crystal & symmetry & system & method & remark & result & measured \\
\hline
Mg2CdZnSe4 & Pm & +1% uniaxial strain along [100] & GGA-PBE & - & a-axis lattice constant 6.981 Å; unit-cell parameter b 4.216 Å; c-axis length 7.302 Å; volumetric mass density 4.190 g/cm^3; avg. NN distance rNN 2.556 Å; distance from selenium to the closest atom in its first coordination shell 2.499 Å & - \\
CuFI₂V & C2/m, #12 & - & GGA-PBEsol & - & a-axis lattice constant 7.928 Å; unit-cell parameter b 7.522 Å; c-axis length 7.691 Å; volumetric mass density 5.739 g/cm^3; avg. NN distance rNN 2.403 Å; angle β between the conventional lattice vectors a and c 102.2 deg & - \\
ordered Sc₀.₆Al₀.₄N & Immm, #71 & +0.5% isotropic strain within the (001) plane & GGA-PBEsol & - & a-axis lattice constant 3.061 Å; unit-cell parameter b 4.409 Å; c-axis length 15.19 Å; volumetric mass density 4.194 g/cm^3; avg. NN distance rNN 2.124 Å; distance from nitrogen to the closest atom in its first coordination shell 2.085 Å & - \\
S₂Zr & P4₂/nmc, #137 & - & r²SCAN & - & a-axis lattice constant 4.409 Å; c-axis length 6.417 Å; volumetric mass density 4.136 g/cm^3; avg. NN distance rNN 2.544 Å; minimum distance from Zr to any other atom 2.544 Å & S2Zr (phase not stated): density = 3.87 g/cm³ (hexagonal) \\
CoNi₂Sn₆ & I4/mmm, #139 & -0.8% isotropic strain within the (001) plane & GGA-PBEsol & - & a-axis lattice constant 4.325 Å; c-axis length 18.63 Å; volumetric mass density 8.471 g/cm^3; avg. NN distance rNN 2.652 Å; distance from tin to the closest atom in its first coordination shell 2.647 Å; first-shell Sn bond distance (max.) 3.129 Å & - \\
LaNi3 & R-3m & -1% biaxial strain in the (0001) plane & GGA-PBEsol & - & a-axis lattice constant 4.917 Å; c-axis length 24.86 Å; volumetric mass density 9.046 g/cm^3; avg. NN distance rNN 2.550 Å; distance from lanthanum to the closest atom in its first coordination shell 2.839 Å; first-shell La bond distance (max.) 3.425 Å & unstrained LaNi3 (R-3m): a = 5.086, c = 25.01 Å (diffraction) \\
Hf2ZrNbN4 & Cmmm & -3% uniaxial strain along [001] & r²SCAN & - & a-axis lattice constant 6.470 Å; unit-cell parameter b 9.057 Å; c-axis length 3.095 Å; volumetric mass density 10.93 g/cm^3; avg. NN distance rNN 2.239 Å; distance from nitrogen to the closest atom in its first coordination shell 2.239 Å & - \\
Ga₂Y & P6/mmm, #191 & - & r²SCAN & doubtful: two programs disagree under PBEsol & a-axis lattice constant 4.172 Å; distance from gallium to the closest atom in its first coordination shell 2.409 Å; first-shell Ga bond distance (max.) 2.409 Å & a = 4.217, c = 4.111 Å (diffraction) \\
Ru2IrNiSi8 & P2/m & +1% biaxial strain in the (001) plane & r²SCAN & - & a-axis lattice constant 6.889 Å; unit-cell parameter b 3.951 Å; c-axis length 6.832 Å; volumetric mass density 6.425 g/cm^3; avg. NN distance rNN 2.380 Å; distance from silicon to the closest atom in its first coordination shell 2.333 Å & - \\
Al₃As₂P & P3m1, #156 & - & GGA-PBEsol & - & a-axis lattice constant 3.967 Å; c-axis length 9.717 Å; volumetric mass density 3.282 g/cm^3; avg. NN distance rNN 2.412 Å; distance from arsenic to the closest atom in its first coordination shell 2.441 Å; first-shell As bond distance (max.) 2.458 Å & - \\
N₈Nb₄Ta₃Zr & P3m1, #156 & under 12 GPa & r²SCAN & - & a-axis lattice constant 2.951 Å; c-axis length 22.14 Å; volumetric mass density 11.11 g/cm^3; avg. NN distance rNN 2.183 Å; distance from niobium to the closest atom in its first coordination shell 2.154 Å; first-shell Nb bond distance (max.) 2.206 Å & - \\
SnSi3 & R3m & -3% uniaxial strain along [0001] & GGA-PBEsol & - & a-axis lattice constant 4.060 Å; c-axis length 19.26 Å; volumetric mass density 3.677 g/cm^3; avg. NN distance rNN 2.391 Å; distance from silicon to the closest atom in its first coordination shell 2.309 Å; first-shell Si bond distance (max.) 2.553 Å & - \\
CsCl-type LaMg & - & - & GGA-PBEsol & - & a-axis lattice constant 3.905 Å; volumetric mass density 4.550 g/cm^3; avg. NN distance rNN 3.382 Å & a = 3.973 Å (CsCl type) \\
HfSSe₃Sn & P3m1, #156 & under 3 GPa & PBE+D3(BJ) & - & a-axis lattice constant 3.685 Å; c-axis length 11.47 Å; volumetric mass density 6.967 g/cm^3; avg. NN distance rNN 2.632 Å; distance from selenium to the closest atom in its first coordination shell 2.650 Å; first-shell Se bond distance (max.) 2.673 Å & - \\
CoLi₇Mn₄O₁₂ & C2, #5 & -1% isotropic strain within the (001) plane & GGA-PBEsol & not the ground state & a-axis lattice constant 4.971 Å; unit-cell parameter b 8.339 Å; c-axis length 9.621 Å; volumetric mass density 4.370 g/cm^3; avg. NN distance rNN 1.935 Å; distance from lithium to the closest atom in its first coordination shell 1.986 Å & - \\
ordered CdS₀.₂Te₀.₈ & R3m, #160 & - & GGA-PBEsol & - & a-axis lattice constant 4.499 Å; c-axis length 55.14 Å; volumetric mass density 5.694 g/cm^3; avg. NN distance rNN 2.723 Å & - \\
FeCo2Si & Fm-3m & - & GGA-PBEsol & - & a-axis lattice constant 5.566 Å; volumetric mass density 7.774 g/cm^3; avg. NN distance rNN 2.410 Å; distance from silicon to the closest atom in its first coordination shell 2.410 Å; first-shell Si bond distance (max.) 2.410 Å & a = 5.66 Å (full-Heusler L2_1) \\
Mg₃PSb & P3m1, #156 & under 6 GPa & GGA-PBEsol & - & a-axis lattice constant 4.231 Å; c-axis length 6.594 Å; volumetric mass density 3.666 g/cm^3; avg. NN distance rNN 2.624 Å; distance from antimony to the closest atom in its first coordination shell 2.687 Å; first-shell Sb bond distance (max.) 2.946 Å & - \\
Al₂BiLaO₆ & I4̄2m, #121 & - & GGA-PBE & - & a-axis lattice constant 5.377 Å; c-axis length 7.691 Å; volumetric mass density 7.435 g/cm^3; avg. NN distance rNN 2.039 Å & - \\
ordered Cd₀.₅Zn₀.₅SnO₂ & Imm2, #44 & under 3 GPa & r2SCAN+rVV10 & - & a-axis lattice constant 5.384 Å; unit-cell parameter b 5.571 Å; c-axis length 8.123 Å; volumetric mass density 6.533 g/cm^3; avg. NN distance rNN 2.079 Å & - \\
AlBN2 & Pmc21 & +1% uniaxial strain along [100] & GGA-PBEsol & - & a-axis lattice constant 2.845 Å; unit-cell parameter b 5.007 Å; c-axis length 4.549 Å; volumetric mass density 3.373 g/cm^3; avg. NN distance rNN 1.660 Å; distance from aluminum to the closest atom in its first coordination shell 1.845 Å & - \\
CoRu3Si4 & Pm & at 6 GPa & GGA-PBE & - & a-axis lattice constant 5.650 Å; unit-cell parameter b 2.919 Å; c-axis length 6.244 Å; volumetric mass density 7.652 g/cm^3; avg. NN distance rNN 2.380 Å; distance from silicon to the closest atom in its first coordination shell 2.333 Å & - \\
ClPSr & I4mm, #107 & - & GGA-PBEsol & - & a-axis lattice constant 4.181 Å; c-axis length 9.709 Å; volumetric mass density 3.014 g/cm^3; avg. NN distance rNN 2.506 Å & - \\
Al₁₆Mn₇Zr₆ & Fm3̄m, #225 & - & GGA-PBE & - & a-axis lattice constant 12.30 Å & - \\
CdO₃Sn & R32, #155 & - & GGA-PBE & - & a-axis lattice constant 5.652 Å; c-axis length 14.63 Å; volumetric mass density 6.871 g/cm^3; avg. NN distance rNN 2.139 Å & CdO3Sn (perovskite type, Pnma): density = 7.615 g/cm³ (X-ray cell volume) \\
Th2Zn17-type Co₁₇Th₂ & - & - & GGA-PBEsol & - & a-axis lattice constant 8.243 Å; c-axis length 11.98 Å; volumetric mass density 10.36 g/cm^3; avg. NN distance rNN 2.412 Å; distance from cobalt to the closest atom in its first coordination shell 2.329 Å; first-shell Co bond distance (max.) 2.955 Å & - \\
ordered Ba₀.₅Sr₀.₅HfO₃ & Amm2, #38 & -1% isotropic strain within the (001) plane & LDA & - & a-axis lattice constant 8.097 Å; unit-cell parameter b 5.726 Å; c-axis length 5.825 Å; volumetric mass density 8.335 g/cm^3; avg. NN distance rNN 2.191 Å; distance from strontium to the closest atom in its first coordination shell 2.834 Å & - \\
In2AsBr & P-6m2 & - & rev-vdW-DF2 & - & a-axis lattice constant 4.315 Å; c-axis length 18.51 Å; volumetric mass density 4.278 g/cm^3; avg. NN distance rNN 2.794 Å & - \\
ordered Sn₀.₅Ge₀.₅ & Pmm2, #25 & - & GGA-PBE & - & a-axis lattice constant 4.384 Å; unit-cell parameter b 4.391 Å; c-axis length 12.44 Å; volumetric mass density 5.307 g/cm^3; avg. NN distance rNN 2.659 Å; distance from tin to the closest atom in its first coordination shell 2.684 Å & - \\
Al₂LaO₆Y & I4̄2m, #121 & - & GGA-PBEsol & - & a-axis lattice constant 5.262 Å; c-axis length 7.546 Å; volumetric mass density 6.004 g/cm^3; avg. NN distance rNN 1.995 Å; distance from yttrium to the closest atom in its first coordination shell 2.328 Å; first-shell Y bond distance (max.) 2.631 Å & - \\
Cr₃Li₃NiO₈ & R3̄m, #166 & - & PBE+U & - & a-axis lattice constant 5.867 Å; c-axis length 14.48 Å & - \\
IrCo2Pt & C2/m & - & GGA-PBEsol & - & a-axis lattice constant 8.545 Å; unit-cell parameter b 2.646 Å; c-axis length 4.602 Å; volumetric mass density 16.39 g/cm^3; avg. NN distance rNN 2.576 Å; angle β between the conventional lattice vectors a and c 100.3 deg & - \\